A 2D sheet of monoclinic ordered HfS₁.₆Se₀.₄ (C2/m, no. 12) (2L) was studied in mTASK, where its calculated band gap equals 2.00 eV. When bulk HfS1.6Se0.4 (alloy, P-3m1) is measured, the band gap is 1.73 eV (300 K, optical absorption edge).

The (100) surface of KSmPdO3 (C2/m) (6.3 Å film) was studied in HSE06, where its calculated band gap equals 2.42 eV.

Within HSE06, a thin (010)-oriented layer of SnAg₂Ba₂ (thickness ≈ 13 Å, indices referred to the ordered cell, Zn substituted for the outermost Ag) is found to have a calculated band gap of 0.00 eV.

Within LDA, a (001)-oriented cubic Rh₄MgSe₈ surface (F4̄3m, no. 216) (10.4 Å thick) is found to have a calculated band gap of 0.00 eV.

monoclinic ZrHfS₃Se (C2/m, no. 12) was studied in HSE06+D3, where its calculated band gap equals 1.47 eV.

a (101̄1)-oriented rhombohedral In₄Rh₂Ir surface (R3̄m, no. 166) (3.8 Å thick) was studied in HSE06, where its calculated band gap equals 0.00 eV.

Within LDA, rhombohedral Cu₂TeCl₆ (R3̄, no. 148) is found to have a calculated band gap of 1.68 eV.

a (010)-oriented orthorhombic IrSi surface (8.1 Å thick) was studied in r2SCAN, where its calculated band gap equals 0.00 eV.

Within HSE06, the (100) surface of MgLaRhGe2 (I-4m2) (10.4 Å film) is found to have a calculated band gap of 0.00 eV.

a (010)-oriented monoclinic Ge₃Se₂Te surface (P2₁/m, no. 11) (4.0 Å thick) was studied in HISS, where its calculated band gap equals 2.11 eV.

orthorhombic MgFr₂S₂ (Ibam, no. 72) was studied in HSE06, where its calculated band gap equals 3.18 eV.

Within HSE06, a (001)-oriented orthorhombic CoNbGe surface (Pnma, no. 62) (3.5 Å thick) is found to have a calculated band gap of 0.00 eV.

Within r2SCAN, a (112̄0)-oriented rhombohedral NbLiO₂ surface (R3m, no. 160) (10.1 Å thick) is found to have a calculated band gap of 0.49 eV.

a (010)-oriented orthorhombic AlIn₂NiIr₂Ti₃ surface (Amm2, no. 38) (6.3 Å thick) was studied in r2SCAN+rVV10, where its calculated band gap equals 0.00 eV.

Within r2SCAN, a thin (001)-oriented layer of RuMgO₄ (thickness ≈ 10 Å, indices referred to the ordered cell, Se substituted for the outermost O) is found to have a calculated band gap of 0.00 eV.

A thin (112̄0)-oriented layer of InTi₂N (~9 Å thick, indexed on the ordered crystal's axes) was studied in HSE06, where its calculated band gap equals 0.00 eV.

a (100)-oriented orthorhombic GeS₂ surface (Fdd2, no. 43) (9.2 Å thick) was studied in N12-SX, where its calculated band gap equals 2.54 eV. Experimentally, bulk GeS2 (amorphous) has an optical gap of 3.07 eV (298 K, Tauc gap).

Within HSE06, a (001) film of ZrS2 (about 13 Å thick, with O for the outermost S) is found to have a calculated band gap of 1.34 eV.

a (101̄0)-oriented hexagonal Sn₂Ga₃PtCa₃ surface (P6̄2m, no. 189) (12.5 Å thick) was studied in HSE06, where its calculated band gap equals 0.00 eV.

A15 SnTa₃ was studied in WC, where its calculated band gap equals 0.00 eV. Experimentally, it has a band gap of 0 eV (A15, a metal, no gap).

Within HSE06, a (001)-oriented orthorhombic CuCaO₂ surface (Cmcm, no. 63) (3.8 Å thick) is found to have a calculated band gap of 1.27 eV. Measurements on bulk CuCaO2 (P4/mmm) find a band gap of 1.5 eV.

Within HSE06, CrAu8 (I4/mmm) is found to have a calculated band gap of 0.00 eV.

Within HSE12s, the (110) surface of RhPdNiAl (F-43m) (4.2 Å film) is found to have a calculated band gap of 0.00 eV.

The (11-20) surface of HgAsP (R3m) (3.5 Å film) was studied in optB88-vdW, where its calculated band gap equals 0.00 eV.